Calculated properties

At the r2SCAN+U level, LiMnBO₃ in P6̄, no. 174 shows a maximum on-site magnetic moment of 4.14 μB, a magnetization of 0.00 T and a lowest energy among non-FM spin configurations, referenced to FM of -13 meV per magnetic atom.
According to r²SCAN, U2PS in R-3m has a maximum on-site magnetic moment of 2.28 μB, a magnetization of 0.69 T, an abs((N_↑ − N_↓)/(N_↑ + N_↓)) at EF of 8 % and a lowest energy among non-FM spin configurations, referenced to FM of 34 meV per magnetic atom.
According to r2SCAN+rVV10 with independent particles and G0W0's gap, at long wavelengths, spinel Lu₂CdSe₄ (gap: G0W0, wavelength: 589, thickness: 500) has a zero-frequency IPA refractive index n(0) of 2.44 and an IPA birefringence Δn(0) in the static limit of 0.000.
According to r2SCAN+rVV10, Ba₃SrB₈O₁₆ in P2/c, no. 13 has a ΔHf of -2.92 eV atom⁻¹.
According to r2SCAN+U, Ba₅Co₅O₁₄ in P3̄m1, no. 164 has a computed VBM–CBM gap of 1.17 eV.
According to r²SCAN, U₄As₃S₅ in P4̄2m, no. 111 (remark: the magnetic order is undecided) has a net magnetization of 0.88 μB/atom.
At the r²SCAN level, LaNiGa in P2₁/c, no. 14 shows a net magnetization of 0.00 μB/atom.
According to r2SCAN+U, CoFe₃Sc₂O₈ in Imm2, no. 44 has a net magnetization of 0.21 μB/atom.
At the HSE06 level, Fr₅Pb₂F₉ in R32, no. 155 shows a computed VBM–CBM gap of 4.42 eV.
At the r2SCAN+rVV10 level, Cu3O4 in C2/m shows a maximum on-site magnetic moment of 0.86 μB and a magnetization of 0.00 T.
According to r²SCAN, CeFe₈Ni₄ in I4/mmm, no. 139 has a mass per unit volume of 8.15 g/cm³, an energy relative to competing phases of 52 meV per atom, an E_coh of 4.69 eV atom⁻¹ and a density of states at the Fermi energy of 0.72 per eV per atom.
At the r2SCAN+rVV10 level, PuSeI in Pmmn shows a ΔHf of -1.66 eV atom⁻¹.
According to HSE06, PbCO₃ in Pmmn, no. 59 has a computed Eg (direct) of 5.15 eV. As measured, PbCO3 (Pnma) has a band gap of 4.4 eV.
At the r2SCAN+rVV10 level, ZrCl in P-3m1 (remark: the magnetic order is undecided) shows a maximum on-site magnetic moment of 0.07 μB, a magnetization of 0.04 T, an abs((N_↑ − N_↓)/(N_↑ + N_↓)) at EF of 39 % and a lowest energy among non-FM spin configurations, referenced to FM of 3 meV per magnetic atom.
At the GGA-PBE level, Li₃Ge in P6̄m2, no. 187 shows a ΔHf of -0.34 eV atom⁻¹.
According to r²SCAN, EuTl3 in C2/m has an average volume per atom of 29.7 Å³/atom. Experimentally, EuTl3 (Pm-3m) has a volume of 26.26 Å³/atom (diffraction).
According to r²SCAN, GaAlAs₂ in P4̄m2, no. 115 has an average volume per atom of 22.8 Å³/atom.
At the r²SCAN level, BaZrTeO₆ in P6̄c2, no. 188 shows an energy relative to competing phases of 12 meV per atom.
According to r2SCAN+U, NiCoF₆ in P1̄, no. 2 has a maximum on-site magnetic moment of 3.05 μB, a magnetization of 0.00 T and a lowest energy among non-FM spin configurations, referenced to FM of -51 meV per magnetic atom.
According to r²SCAN, CaCd₂Ge₂ in I4/mmm, no. 139 has an average volume per atom of 22.9 Å³/atom.
At the HSE06 level, K₂HgO₂ in I4/mmm, no. 139 shows a computed Eg (direct) of 3.71 eV.
At the r²SCAN level, KTa(BO₃)₂ in R3̄, no. 148 shows a bulk elastic modulus of 59 GPa.
According to r²SCAN, Dy₂RhAu in Fm3̄m, no. 225 has a mass per unit volume of 12.22 g/cm³, an energy relative to competing phases of 57 meV per atom and a density of states at the Fermi energy of 0.56 per eV per atom.
At the GGA-PBE level, PbI2 in P4/mmm shows a ΔHf of -0.53 eV atom⁻¹. Measurements on PbI2 (P-3m1) find a formation enthalpy of -175.48 kJ/mol (298 K).